Simulation summary

compound; space group; functional; remark; E_form [eV atom⁻¹]; observed
Cu2ZrTe3; P21/m; DFT-LDA; doubtful: it includes the strain energy of another functional's geometry; -0.40; -
Ag₁₂Zn₃Sn; P4/mmm, #123; DFT (PBEsol); -; -0.03; -
CdHg₃MgTe₅; R3m, #160; DFT (r2SCAN); -; -0.44; -
Nb₂Mn₂FeAl; Cmcm, #63; MS0; doubtful: it includes the strain energy of another functional's geometry; -0.21; -
CoNi₂Ga₃; P4/mmm, #123; RPA@r²SCAN; -; -0.33; -
C₁₄H₁₈Ag₂Cl₄N₂; C2/m, #12; SevenNet-l3i5+D3(BJ) (machine-learned potential); doubtful: it relaxed to a cell whose proportions differ from the given one's by over 8%; -0.18; -
ZrCo₃Ge₄; Pm, #6; MACE-MPA-0 (machine-learned potential); -; -0.25; -
In₂MnZr₂S₆; C2/m, #12; MACE-MPA-0 (machine-learned potential); -; -1.02; -
C₈H₁₈N₂S₄; C2/m, #12; rVV10; -; -0.16; -
U2RhMg8; P4/mmm; DFT-LDA; doubtful: it includes the strain energy of another functional's geometry; 0.42; -
Na3Cu3P2S8; P1; PBEsol+D3; doubtful: it includes the strain energy of another functional's geometry; -0.71; -
Pb₄CdSe₅; Immm, #71; PET-OMat-S (machine-learned potential); -; -0.54; -
SrRu₂O₆; P3̄1m, #162; vdW-DF-cx; -; -1.67; -
BaLa₂Nb₂O₉; I4/mmm, #139; hybrid DFT (HSE06); -; -3.23; -
Al4GaP5; I-4; DFT (PBEsol); -; -0.54; -
BaIrPtSe6; P312; DFT (PBEsol); -; -0.44; -
AgSbSn; R3̄m, #166; DFT-LDA; -; 0.06; -
Mo₅Cr; C2/m, #12; OFR2; doubtful: it includes the strain energy of another functional's geometry; 0.06; -
Ga₂Al₂NSb₃; Cm, #8; hybrid DFT (HSE06); -; -0.16; -
Co₃Ti₂Si; P3̄m1, #164; DFT (PBEsol); -; -0.60; -
MoZr₂TiN₂; Amm2, #38; DFT (PBEsol); -; -1.20; -
La2In2Ge2O; I4/mmm; DFT (PBEsol); -; -0.86; -
Al8Sn; I4/mmm; SCAN+rVV10; -; 0.06; -
Sc₂Ru₄GaSn; P4/mmm, #123; DFT (r2SCAN); -; -0.49; -
NiAs-type PtSn; P6₃/mmc, #194; DFT (PBEsol); -; -0.60; formation enthalpy = -117.2 kJ/mol (298 K, direct calorimetry)
CoPd₃Ni₄; I4/mmm, #139; RPA@PBEsol; doubtful: it includes the strain energy of another functional's geometry; -0.01; -
La2SbTe; Fd-3m; DFT (r2SCAN); doubtful: it includes the strain energy of another functional's geometry; -1.72; -
Ag₄TeSe₅; I4/m, #87; rev-vdW-DF2; doubtful: it includes the strain energy of another functional's geometry; -0.04; -
NiAs-type PtBi; P63/mmc; r²SCAN+SOC; -; -0.15; -
Hf₂SiGe; Pmmm, #47; revTPSS; doubtful: it includes the strain energy of another functional's geometry; -0.57; -
ZnAl₂O₄ (zinc aluminate); Cmcm, #63; DFT (PBEsol); -; -2.57; ZnAl2O4 (gahnite, Fd-3m): formation enthalpy = -493.6 kcal/mol (298 K)
Fe₆PtPd; Cm, #8; optPBE-vdW; doubtful: it includes the strain energy of another functional's geometry; 0.03; -